Computed values

With HSE, we obtain for Si substituting for P (site 2 of 4) in Ga5P4Sb (R3m) (1 in 16) a theoretical widest gap near the Fermi level of 0.756 eV and a theoretical gap between filled and empty levels of 0.000 eV.

With HSE, we obtain for a neutral O-site vacancy (V_O) (site 4 of 4) in La1 Na1 Ni1 O6 W1 (P2_1/m) (simulation box of 40 atoms) (remark: doubtful) a theoretical widest gap near the Fermi level of 0.817 eV.

Calculations on a substitutional Mg impurity at the Sb site (Mg_Sb) in Cl6 K2 Sb1 Tl1 (R3) (1-in-4 replacement) with HSE yield a theoretical widest gap near the Fermi level of 3.012 eV and a theoretical gap between filled and empty levels of 0.000 eV.

Calculations on a neutral S interstitial (S_i) in Be1 Cr1 S7 Y3 (P6_3) (simulation box of 24 atoms) with HSE (remark: not the ground state) yield a theoretical widest gap near the Fermi level of 1.487 eV, a theoretical gap between filled and empty levels of 1.487 eV, a net spin moment of the cell of 6 μB and a largest spin moment on one atom of 3.008 μB.

With r2SCAN+rVV10, we obtain for ordered In0.5Al0.5I2 (P2_1/m) a theoretical widest gap near the Fermi level of 3.012 eV and a theoretical gap between filled and empty levels of 3.012 eV.

Calculations on a substitutional As impurity at the Te site (As_Te) (next to 3 Ge) in Bi2 Ge2 S2 Te3 (R3m) (8.33% As-doped) with rVV10 yield a theoretical widest gap near the Fermi level of 0.340 eV and a theoretical gap between filled and empty levels of 0.000 eV.

Calculations on Ge substituting for Sn in TlSn2Br5 (Fmmm) (1 in 8) with HSE (remark: doubtful: the cells may differ in a second way, such as a distortion that only some of them made, so their differences needn't come from the stated change) yield a theoretical widest gap near the Fermi level of 3.255 eV and a theoretical gap between filled and empty levels of 3.255 eV.

Experimentally, Ba1 In2 O4 (monoclinic, P21/c) has a band gap of 2.8 eV (powder, diffuse reflectance). Calculations on Ba1 In2 O4 (I4_1/amd) with GGA-PBEsol yield a theoretical widest gap near the Fermi level of 1.614 eV and a theoretical gap between filled and empty levels of 1.614 eV.

With LDA, we obtain for a substitutional Cd impurity at the vanadium site (Cd_V) in tetragonal scheelite bismuth vanadium tetraoxide (1-in-4 replacement) a theoretical widest gap near the Fermi level of 0.677 eV and a theoretical gap between filled and empty levels of 0.000 eV.

Experimentally, undoped PbO (tetragonal alpha-PbO, P4/nmm) has a band gap of 1.9 eV (optical measurement). Calculations on a substitutional Bi impurity at the Pb site (Bi_Pb) (site 2 of 2) in plumbous oxide (P6_3mc) (1-in-16 replacement) with LDA yield a theoretical widest gap near the Fermi level of 1.235 eV and a theoretical gap between filled and empty levels of 0.000 eV.

With r²SCAN, we obtain for Mo substituting for Ti in ilmenite NiTiO3 (R-3) (25% Mo) (remark: not the ground state; doubtful) a theoretical widest gap near the Fermi level of 0.957 eV and a theoretical gap between filled and empty levels of 0.365 eV.

Calculations on Ag1 Rh1 S4 Sn1 (Imma) with rSCAN yield a theoretical widest gap near the Fermi level of 0.856 eV and a theoretical gap between filled and empty levels of 0.856 eV.

Calculations on a neutral Ga vacancy (site 3 of 5) in Ga7AlP8 (Pm) (32-atom cell) with r2SCAN+D3(BJ) (remark: doubtful: the moment doesn't fit the electron count, so bands are partly filled on this k-mesh) yield a theoretical widest gap near the Fermi level of 1.263 eV and a theoretical gap between filled and empty levels of 0.000 eV.

With r2SCAN0, we obtain for a substitutional Cl impurity at the Br site (Cl_Br) in Br6 Cs1 Mn1 Sc1 (P312) (5.56% Cl-doped) a theoretical widest gap near the Fermi level of 5.234 eV, a theoretical gap between filled and empty levels of 5.234 eV, a net spin moment of the cell of 15 μB and a largest spin moment on one atom of 4.610 μB.

With optPBE-vdW, we obtain for a substitutional Te impurity at the Ca site (Te_Ca) in tetragonal calcium wolframate (1-in-8 replacement) a theoretical widest gap near the Fermi level of 2.389 eV and a theoretical gap between filled and empty levels of 0.895 eV.

With HSE06+D3(BJ), we obtain for Se substituting for Cl in RhTe6Cl3 (R-3c) (1 in 12) a theoretical widest gap near the Fermi level of 1.540 eV and a theoretical gap between filled and empty levels of 0.000 eV.

In the lab, undoped YVO4 (I41/amd) shows a band gap of 3.78 eV (optical absorption). Calculations on a substitutional Ge impurity at the vanadium site (Ge_V) in wakefieldite (yttrium vanadate) (1-in-6 replacement) with OFR2 yield a theoretical widest gap near the Fermi level of 2.944 eV and a theoretical gap between filled and empty levels of 0.095 eV.

In the lab, undoped SiC (4H, P63mc) shows a band gap of 3.26 eV (indirect). With WC, we obtain for a substitutional Zn impurity at the Si site (Zn_Si) (site 2 of 2) in 4H-carborundum (P6_3mc) (1-in-16 replacement) (remark: doubtful: the moment doesn't fit the electron count, so bands are partly filled on this k-mesh) a theoretical widest gap near the Fermi level of 1.406 eV and a theoretical gap between filled and empty levels of 0.000 eV.

As measured, undoped SrGa2O4 (phase not stated) has an optical gap of 4.7 eV (optical absorption). With HSE, we obtain for a neutral Sr-site vacancy (V_Sr) in strontium gallate (I-42d) (simulation box of 28 atoms) (remark: doubtful: the run may have ended in a false, metastable or unconverged electronic or spin state) a theoretical widest gap near the Fermi level of 3.650 eV and a theoretical gap between filled and empty levels of 0.000 eV.

As measured, undoped CuInS2 (I-42d) has a band gap of 1.5 eV (optical absorption and thermoreflectance). Calculations on a substitutional Se impurity at the Cu site (Se_Cu) in chalcopyrite copper indium disulfide (1-in-8 replacement) with r²SCAN yield a theoretical widest gap near the Fermi level of 0.615 eV and a theoretical gap between filled and empty levels of 0.000 eV.

Calculations on a neutral N-on-C antisite in Mn2RuC6N6 (P-31m) (30-atom cell) with HSE yield a theoretical widest gap near the Fermi level of 2.202 eV, a theoretical gap between filled and empty levels of 2.043 eV, a net spin moment of the cell of 1 μB and a largest spin moment on one atom of 4.480 μB.

With HSE, we obtain for neutral interstitial H (H_i) in ordered Ge0.9Si0.1 (I-4) (simulation box of 40 atoms) a theoretical widest gap near the Fermi level of 0.683 eV and a theoretical gap between filled and empty levels of 0.000 eV.

Calculations on a substitutional In impurity at the Al site (In_Al) (site 1 of 3) in ordered Ga0.25Al0.75Sb (I-42m) (1-in-12 replacement) with GGA-PBEsol yield a theoretical widest gap near the Fermi level of 0.684 eV and a theoretical gap between filled and empty levels of 0.684 eV.

Experimentally, undoped NiMoO4 (P2/c) has a band gap of 1.7 eV (polycrystal, 295 K, optical reflectance edge). Calculations on Si substituting for O (next to 2 Mo and 1 Ni) in wolframite-type NiMoO4 (P2/c) (1 in 32) with HSE (remark: not the ground state; doubtful: the cell isn't fully relaxed) yield a theoretical widest gap near the Fermi level of 1.531 eV, a theoretical gap between filled and empty levels of 1.095 eV, a net spin moment of the cell of 12 μB and a largest spin moment on one atom of 1.724 μB.

Experimentally, undoped Ga1 In1 S3 (P61) has a band gap of 2.73 eV (imaging spectroscopic ellipsometry). Calculations on a substitutional Nb impurity at the In site (Nb_In) in Ga1 In1 S3 (P6_1) (1-in-6 replacement) with r2SCAN+D3(BJ) (remark: doubtful) yield a theoretical widest gap near the Fermi level of 1.311 eV.

With AM05, we obtain for a neutral Te-on-Sb antisite (Te_Sb) in Ba4 Br1 Sb1 Te2 (I4/mmm) (simulation box of 40 atoms) a theoretical widest gap near the Fermi level of 1.155 eV and a theoretical gap between filled and empty levels of 0.000 eV.

Calculations on V substituting for Cd (site 1 of 6) in MgCd6Te7 (R3m) (1 in 18) with r2SCAN+D3(BJ) yield a theoretical widest gap near the Fermi level of 0.541 eV and a theoretical gap between filled and empty levels of 0.541 eV.

With HSE06+D3(BJ), we obtain for a neutral Sb-site vacancy (V_Sb) in ordered BiSbSe1.5Te1.5 (C2/m) (simulation box of 30 atoms) (remark: doubtful: the moment doesn't fit the electron count, so bands are partly filled on this k-mesh) a theoretical widest gap near the Fermi level of 0.312 eV, a theoretical gap between filled and empty levels of 0.000 eV, a net spin moment of the cell of 2.5 μB and a largest spin moment on one atom of 0.236 μB.

In experiments on Cu3AsS4 (Pmn21), the band gap is 1.28 eV (enargite). Calculations on enargite (Cu3AsS4) with r2SCANh+SOC (remark: doubtful) yield a theoretical widest gap near the Fermi level of 0.970 eV.

With HSE, we obtain for Cr1 H6 K3 (Fm-3m) a theoretical widest gap near the Fermi level of 4.733 eV, a theoretical gap between filled and empty levels of 4.733 eV and a largest spin moment on one atom of 2.384 μB.

Calculations on ordered PbS0.5Te0.5 (P1) with AM05 yield a theoretical widest gap near the Fermi level of 0.504 eV and a theoretical gap between filled and empty levels of 0.504 eV.

Experimentally, undoped MgGeO3 (Pbca) has an optical gap of 5.68 eV (polycrystal, 295 K, diffuse reflectance). Calculations on a substitutional Zn impurity at the Ge site (Zn_Ge) in post-perovskite magnesium metagermanate (1-in-6 replacement) with DD-RSH-CAM yield a theoretical widest gap near the Fermi level of 2.494 eV, a theoretical gap between filled and empty levels of 2.298 eV, a net spin moment of the cell of 2 μB and a largest spin moment on one atom of 0.479 μB.